First-principles data

DFT-r2SCAN predicts that zinc-blende BP (-4.5% biaxial (111) strain at constant perpendicular cell length) has an electron effective mass m* of 0.34 m₀. Measurements on unstrained BP (zincblende, F-43m) find an electron mass of 0.67 m_e (300 K).
DFT (LDA) predicts that ordered In0.5Al0.5P (#156) has an electron effective mass m* of 0.34 m₀.
DFT-PBEsol predicts that ZrSiC2 (P3m1) (remark: doubtful) has an electron effective mass m* of 0.23 m₀.
DFT (LDA) predicts that AlYN2 (#156) (-1.5% (0001) biaxial strain) has an electron effective mass m* of 0.27 m₀.
DFT-r2SCAN predicts that ordered Ga0.5Al0.5N (#160) (+0.8% (0001) biaxial strain) has an electron effective mass m* of 0.23 m₀.
PBE+D4+U predicts that sphalerite (ZnS) (uniaxially strained by -1% along [110]) has an electron effective mass m* of 0.20 m₀. As measured, unstrained ZnS (zincblende, F-43m) has an electron mass of 0.34 m_e (average mass at zone centre).
DFT-PBEsol gives cristobalite-type BPO4 (I-4) an electron effective mass m* of 0.58 m₀.
RPBE predicts that zinc-blende CdSe (-1% (001) biaxial strain) has an electron effective mass m* of 0.06 m₀. Measurements on CdSe (F-43m) find an electron mass of 0.119 m_e (film, doped, 10.5 nm, 4.2 K, cyclotron resonance).
DFT-PBEsol predicts that magnesite (MgCO3) (#167) has an electron effective mass m* of 1.18 m₀.
TASK gives LaRbS2 (#166) an electron effective mass m* of 0.79 m₀.
PBEsol+D3(BJ) gives GaNaTe2 (#122) (constrained to the CuGaTe2 lattice) an electron effective mass m* of 0.47 m₀.
LAK predicts that ZnTe (pressurized to 1 GPa) has an electron effective mass m* of 0.12 m₀. Experimentally, ZnTe (F-43m) at ambient pressure has an electron mass of 0.124 m_e (conduction band edge).
DFT-PBEsol predicts that HfNiSi (F-43m) has an electron effective mass m* of 0.60 m₀.
PW91 predicts that antifluorite Rb2S (Fm-3m) (+0.75% uniaxial strain along [001]) has an electron effective mass m* of 0.34 m₀.
DFT-r2SCAN gives ordered Mg0.5Zn0.5O (#115) (-0.8% (100) biaxial strain) an electron effective mass m* of 0.30 m₀.
DFT-PBE gives ZnGeN2 (R-3m) (-2.4% biaxial strain in the (0001) plane) an electron effective mass m* of 0.35 m₀.
DFT-PBEsol predicts that C (Fd-3m) (+0.8% biaxial strain in the (001) plane) has an electron effective mass m* of 0.40 m₀. When unstrained C (diamond, Fd-3m) is measured, the electron mass is 0.386 m_e (single crystal, conductivity, time-resolved cyclotron resonance).
r2SCAN+D3(BJ) gives In2AlPAs2 (I-4m2) an electron effective mass m* of 0.09 m₀.
DFT (LDA) gives GaScPAs (#160) an electron effective mass m* of 0.53 m₀.
DFT-PBE predicts that ferroelectric LiNbO3 (R3c) (at 4 GPa) (remark: doubtful) has an electron effective mass m* of 1.15 m₀.
RPBE predicts that c-BN has an electron effective mass m* of 0.39 m₀.
DFT-PBEsol gives Sr3BaN2Br2 (#6) (remark: doubtful) an electron effective mass m* of 0.57 m₀.
WC gives MgO (-1.2% (111) biaxial strain) an electron effective mass m* of 0.35 m₀.
DFT (LDA) predicts that TiSi3C4 (#115) (remark: doubtful) has an electron effective mass m* of 0.38 m₀.
DFT-PBEsol predicts that ordered Mg0.5Zn0.5Se (#166) (remark: doubtful: the gap is so narrow that the bands may be inverted) has an electron effective mass m* of 0.22 m₀.
DFT-PBEsol predicts that B2AsSb (R3m) (+3% uniaxial strain along [0001], other dimensions held) has an electron effective mass m* of 0.30 m₀.
DFT-PBE predicts that monoclinic ZrO2 (P21/c) (at 3 GPa) has an electron effective mass m* of 1.46 m₀.
DFT-PBEsol gives ZnSiN2 (#156) (-1% (0001) biaxial strain) an electron effective mass m* of 0.24 m₀.
DFT-r2SCAN gives TaNaN2 (#166) an electron effective mass m* of 0.61 m₀.
DFT-PBE gives GaBNP (#156) an electron effective mass m* of 0.24 m₀.
DFT-PBE predicts that KTaO3 (Pm-3m) (-2.4% biaxial strain in the (001) plane) has an electron effective mass m* of 0.39 m₀. Measurements on unstrained KTaO3 (perovskite, Pm-3m) find an electron mass of 0.8 m_e (density-of-states, Seebeck coefficient).
DFT (LDA) predicts that rock-salt SrS (#225) (+1.2% (001) biaxial strain) (remark: doubtful) has an electron effective mass m* of 0.40 m₀.